First-principles data

Calculations on Cs$_2$Sn(NH$_2$)$_6$ in P$\bar{3}$ with r²SCAN+rVV10 (remark: without LO-TO splitting) yield a highest phonon wavenumber at q = 0 (without LO–TO splitting) of 3514 cm-1. With r2SCAN, we obtain for BaB$_{12}$H$_{12}$ in P31c (remark: without LO-TO splitting) a highest phonon wavenumber at q = 0 (without LO–TO splitting) of 2594 cm-1. With r2SCAN, we obtain for KGaCr$_2$O$_8$ in C2/m (remark: without LO-TO splitting) a highest phonon wavenumber at q = 0 (without LO–TO splitting) of 1041 cm-1. With r²SCAN+rVV10, we obtain for dehydroxylated pyrophyllite (Al$_2$Si$_4$O$_{11}$) in P$\bar{1}$ (remark: without LO-TO splitting) a highest phonon wavenumber at q = 0 (without LO–TO splitting) of 1136 cm-1. Calculations on Ag$_5$F$_8$ in C2/m with r2SCAN (remark: has imaginary modes; without LO-TO splitting) yield a highest phonon wavenumber at q = 0 (without LO–TO splitting) of 490 cm-1. Calculations on BaNiRuO$_6$ in C2 with r²SCAN+U (remark: has imaginary modes; without LO-TO splitting) yield a highest phonon wavenumber at q = 0 (without LO–TO splitting) of 728 cm-1. With r²SCAN+rVV10, we obtain for wurtzite CuI in P63mc (remark: without LO-TO splitting) a highest phonon wavenumber at q = 0 (without LO–TO splitting) of 153 cm-1. When CuI (F-43m) is measured, the highest zone-centre phonon is 133 cm⁻¹ (single crystal, 80 K, Raman). With r2SCAN, we obtain for LaNi2Si2 in I4/mmm (remark: without LO-TO splitting) a highest phonon wavenumber at q = 0 (without LO–TO splitting) of 336 cm-1. Calculations on YScO$_2$S in P4mm with r2SCAN (remark: without LO-TO splitting) yield a highest phonon wavenumber at q = 0 (without LO–TO splitting) of 572 cm-1. Calculations on InGaSe3 in Cmc21 with r²SCAN+rVV10 (remark: without LO-TO splitting) yield a highest phonon wavenumber at q = 0 (without LO–TO splitting) of 277 cm-1. With r2SCAN, we obtain for K$_2$ZnSb(SH)S$_3$ in P$\bar{1}$ (remark: without LO-TO splitting) a highest phonon wavenumber at q = 0 (without LO–TO splitting) of 2651 cm-1. With r²SCAN+rVV10, we obtain for C$_4$H$_8$Li$_2$O$_8$ in P$\bar{1}$ (remark: without LO-TO splitting) a highest phonon wavenumber at q = 0 (without LO–TO splitting) of 3414 cm-1. Calculations on Ca$_2$AlF$_7$ in Pnma with r2SCAN (remark: without LO-TO splitting) yield a highest phonon wavenumber at q = 0 (without LO–TO splitting) of 681 cm-1. Calculations on BaZn5 in Cmcm with r2SCAN (remark: without LO-TO splitting) yield a highest phonon wavenumber at q = 0 (without LO–TO splitting) of 237 cm-1. With r²SCAN+rVV10, we obtain for BaAu2GeSe2S2 in C2 (remark: without LO-TO splitting) a highest phonon wavenumber at q = 0 (without LO–TO splitting) of 365 cm-1. Calculations on CoPO$_4$ in C222$_1$ with r²SCAN+U (remark: without LO-TO splitting) yield a highest phonon wavenumber at q = 0 (without LO–TO splitting) of 1117 cm-1. Calculations on AuAlSe$_2$ in P4$_2$/m with r²SCAN+rVV10 (remark: without LO-TO splitting) yield a highest phonon wavenumber at q = 0 (without LO–TO splitting) of 429 cm-1. Calculations on ThP$_2$O$_7$ in Pa$\bar{3}$ with r2SCAN (remark: has imaginary modes; without LO-TO splitting) yield a highest phonon wavenumber at q = 0 (without LO–TO splitting) of 1231 cm-1. Calculations on Sr2ScAlS5 in Cmc2_1 with r2SCAN (remark: without LO-TO splitting) yield a highest phonon wavenumber at q = 0 (without LO–TO splitting) of 519 cm-1. With r²SCAN+rVV10, we obtain for LiAlH$_4$ in I4$_1$/a (remark: without LO-TO splitting) a highest phonon wavenumber at q = 0 (without LO–TO splitting) of 1789 cm-1. In the lab, LiAlH4 (alpha, monoclinic, P21/c) shows a highest zone-centre phonon of 1829 cm⁻¹ (powder, 300 K, Raman spectroscopy). Calculations on MgSb$_2$Se$_4$ in C2/m with r²SCAN+rVV10 (remark: without LO-TO splitting) yield a highest phonon wavenumber at q = 0 (without LO–TO splitting) of 248 cm-1. Calculations on monoclinic TbO(OH) with r2SCAN (remark: without LO-TO splitting) yield a highest phonon wavenumber at q = 0 (without LO–TO splitting) of 3808 cm-1. Calculations on Co-1212 (Sr$_2$YCu$_2$CoO$_7$) with r²SCAN+U (remark: without LO-TO splitting) yield a highest phonon wavenumber at q = 0 (without LO–TO splitting) of 650 cm-1. Calculations on CsGdMnSe$_3$ in Cmcm with r²SCAN+rVV10 (remark: without LO-TO splitting) yield a highest phonon wavenumber at q = 0 (without LO–TO splitting) of 256 cm-1. With r²SCAN+U, we obtain for V3O2F5 in Immm (remark: without LO-TO splitting) a highest phonon wavenumber at q = 0 (without LO–TO splitting) of 718 cm-1. Calculations on MgGaAlTe$_2$Se$_2$ in C2 with r²SCAN+rVV10 (remark: without LO-TO splitting) yield a highest phonon wavenumber at q = 0 (without LO–TO splitting) of 357 cm-1. With r²SCAN+rVV10, we obtain for 3R-MoSe$_2$ (remark: without LO-TO splitting) a highest phonon wavenumber at q = 0 (without LO–TO splitting) of 352 cm-1. Experimentally, MoSe2 (bilayer, P63/mmc) has a highest zone-centre phonon of 354 cm⁻¹ (few layers, 2 layers, 4 K, near-resonant Raman). With r2SCAN, we obtain for SrLuCuS$_3$ in Cmcm (remark: without LO-TO splitting) a highest phonon wavenumber at q = 0 (without LO–TO splitting) of 308 cm-1. With r2SCAN, we obtain for Ag$_2$Al$_2$Se$_3$S in C2 (remark: without LO-TO splitting) a highest phonon wavenumber at q = 0 (without LO–TO splitting) of 420 cm-1. With r2SCAN, we obtain for Zn2GaTaN4 in Pmn21 (remark: without LO-TO splitting) a highest phonon wavenumber at q = 0 (without LO–TO splitting) of 821 cm-1. Calculations on CoAsS in Pmn2$_1$ with r2SCAN (remark: without LO-TO splitting) yield a highest phonon wavenumber at q = 0 (without LO–TO splitting) of 390 cm-1. With r2SCAN, we obtain for CsPb in I4$_1$/acd (remark: without LO-TO splitting) a highest phonon wavenumber at q = 0 (without LO–TO splitting) of 133 cm-1.